Computed values

PET-MAD-S 1.6 (machine-learned potential) predicts that rhombohedral Bi in R-3m (+1.5% biaxial strain in the (0001) plane, other dimensions held) (remark: without LO-TO splitting) has a highest optical phonon frequency at Γ of 107 cm-1. In the lab, unstrained Bi (rhombohedral, R-3m) shows a highest zone-centre phonon of 100 cm⁻¹ (inelastic neutron scattering).
GLLB-SC predicts that SnSi4Ge5 in I-4 (+1% uniaxial strain along [001], other dimensions held) has a m_h* (harmonic average over directions) of 0.138 mₑ.
r2SCAN+D3(BJ) gives Sn2SSe3 in P-3m1 (P-3m1 order with 25% unlike pairs) a volume per atom of 25.4 Å³/atom.
PET-MAD-S 1.6 (machine-learned potential) gives In4Ga2P3As3 in Cm a G_Hill of 33.31 GPa, a VRH-averaged elastic modulus E of 84.94 GPa, a ν_H of 0.275, an empirically predicted hardness H_V of 5.030 GPa, a longitudinal sound velocity v_l (polycrystalline) of 4.612 km s⁻¹ and an isotropic aggregate V_S of 2.569 km s⁻¹.
DFT-PBE predicts that Mo in Im-3m has a single-crystal elastic constant C44 of 103.3 GPa, a ν_H of 0.301, a longitudinal sound velocity v_l (polycrystalline) of 6.499 km s⁻¹, an isotropic aggregate V_S of 3.469 km s⁻¹ and a Debye temperature from elastic constants of 459.6 K. Measurements on Mo (Im-3m) find a C44 of 111 GPa (single crystal, 298 K), a Poisson's ratio of 0.32 (bcc, 298 K), a longitudinal speed of sound of 6250 m/s (bcc), a transverse speed of sound of 3.35 km/s (polycrystal, 295 K) and a Debye temperature of 380 K (bcc, 298 K).
MACE-MPA-0+D3(BJ) (machine-learned potential) gives Pb2ZnSTe2 in P3m1 a formation energy of -0.25 eV per atom.
SevenNet-0 (machine-learned potential) predicts that TiO2 in P3221 has a volume per atom of 20.1 Å³/atom. Experimentally, TiO2 (P42/mnm) has a volume of 10.38 Å³/atom (diffraction).
DFT-r2SCAN gives PtPd3Si4 in Pm (+3.6% biaxial strain in the (010) plane) a near-Fermi-level density of states (DOS, window half-width ≈ 0.2 eV) of 0.271 states/eV per atom, a ΔE vs. the undeformed cell of 20.43 meV per atom and an average in-plane stress (σ_xx + σ_yy)/2 (tensile > 0) of 5.596 GPa.
DFT-PBE gives PbCaNb2O6 in P4/mmm a near-Fermi-level density of states (DOS, window half-width ≈ 0.2 eV) of 0.316 states/eV per atom.
TPSS predicts that GeSiO4 in P21 (-3.6% biaxial strain in the (100) plane, other dimensions held) has a m_h* (harmonic average over directions) of 2.748 mₑ.
DFT-PBE gives In3AlSb3As in Pm (+3.6% uniaxial strain along [010], other dimensions held) a ΔE vs. the undeformed cell of 8.615 meV per atom and a uniaxial stress σ (positive in tension) of 2.212 GPa.
DFT-r2SCAN predicts that HfTi5N6 in P-6m2 has a near-Fermi-level density of states (DOS, window half-width ≈ 0.4 eV) of 0.356 states/eV per atom.